First-principles data

crystal	space group	method	K_0 [GPa]	lab value
WMoI4	No. 36	r²SCAN	8	-
BiO2F	No. 123	r²SCAN	83	-
Be4Al4C2Se3S3	No. 25	r²SCAN	102	-
Zr3O2	No. 38	GGA-PBEsol	159	-
Si3N4	No. 12	r²SCAN	165	Si3N4 (β, P63/m): bulk modulus 234 GPa
Sn3SbAs2	P-3m1	r2SCAN+rVV10	69	-
1T-ZrSe2	No. 164	r2SCAN+rVV10	34	-
MgSc5S6	No. 164	r²SCAN	100	-
Cs3KSnO4	P21/c	r²SCAN	33	-
MnTe	F-43m	r²SCAN	40	MnTe (F-43m): bulk modulus 37 GPa (film, from Brillouin-scattering elastic constants)
CuBS2	No. 115	r²SCAN	122	-
CsDySiS4	No. 19	r2SCAN+rVV10	29	-